Crystal, Space group, System, Method, Remark, Cell volume per atom [Å³ per atom], experiment
D1a WNi4, -, -, HISS, -, 11.1, volume = 11.67 Å³/atom (diffraction)
Cd3Sc3Sb3SeS2, "Cm, monoclinic", -, PET-OMat-S (machine-learned potential), -, 31.6, -
Sr4BiTe2Br, "I4/mmm, tetragonal", -, r2SCAN+D4, -, 37.1, -
CaLaPt4, "C2/m, monoclinic", -, SevenNet-0 (machine-learned potential), doubtful: it relaxed to a cell whose proportions differ from the given one's by over 8%, 22.5, -
CrHfAs2, "P-3m1, trigonal", (0001) in-plane biaxial strain of -1%, DFT (PBEsol), -, 17.4, -
CaYIr4, "F-43m, cubic", -, WC, -, 17.6, -
BaSrCa2Ni4Si4, I4mm, -, PET-OMat-S (machine-learned potential), -, 22.1, -
SrMgAg5, I-4m2, +0.75% uniaxial strain along [001], r2SCAN meta-GGA, -, 20.8, -